Calculated properties

crystal & symmetry & system & method & atomic volume [Å³/atom] & observed \\
\hline
HfSn3O8 & No. 42 & pressurized to 3 GPa & DFT-PBEsol & 28.3 & - \\
hexagonal Ag2O & No. 164 & +2% axial strain in the [11-20] direction & DFT (r2SCAN) & 14.3 & unstrained Ag2O (Pn-3m): volume 17.98 Å³/atom (diffraction) \\
Bi4TeSe & No. 164 & - & DFT-PBEsol & 31.7 & - \\
MnFeCoSn & No. 216 & - & DFT-PBEsol & 12.8 & - \\
Ce2SnSiO8 & No. 119 & +2% isotropic strain within the (110) plane & DFT-PBE & 14.5 & - \\
3R-MoSSe & R3m & - & DFT (LDA) & 18.4 & - \\
CdSnSb2 & No. 160 & +0.75% axial strain in the [1-100] direction & DFT (LDA) & 33.5 & - \\
LiSbTe2 & No. 51 & - & DFT (LDA) & 27.2 & - \\